When gamma AlTi is calculated with DFT (r2SCAN), the mean atomic volume is 16.1 Å3/atom.

We ran DFT (r2SCAN) on Ti2AlSi3 [Amm2] and found that its mean atomic volume is 14.5 Å3/atom.

When ScNbSb [Cmcm] is calculated with r2SCAN+rVV10, the mean atomic volume is 21.8 Å3/atom.

We ran r2SCAN+rVV10 on Ba2Cl2Te [P-3m1] and found that its mean atomic volume is 36.6 Å3/atom.

When Ge5In2Rh3 [I4/mmm] is calculated with DFT (r2SCAN), the mean atomic volume is 17.5 Å3/atom.

When O6Sr2TaTm [P21/c] is calculated with DFT (r2SCAN), the mean atomic volume is 13.8 Å3/atom. Measurements on O6Sr2TaTm (P21/c) find a volume of 13.90 Å³/atom (diffraction).

We ran r2SCAN+rVV10 on Cl3Lu [Cmcm] and found that its mean atomic volume is 22.9 Å3/atom.

We ran r2SCAN+rVV10 on PdZrTe4 [P2/m] and found that its mean atomic volume is 28.4 Å3/atom.

We ran DFT-PBEsol on Mg2MnNi2 [I4/mmm] and found that its mean atomic volume is 14.4 Å3/atom.

When As6Be4Ca3Zn2 [C2/c] is calculated with r2SCAN+rVV10, the mean atomic volume is 18.5 Å3/atom.

When AsCrP [C2/m] is calculated with DFT (r2SCAN), the mean atomic volume is 14.1 Å3/atom.

We ran r2SCAN+rVV10 on S7Sb2Zr2 [P-3m1] and found that its mean atomic volume is 23.6 Å3/atom.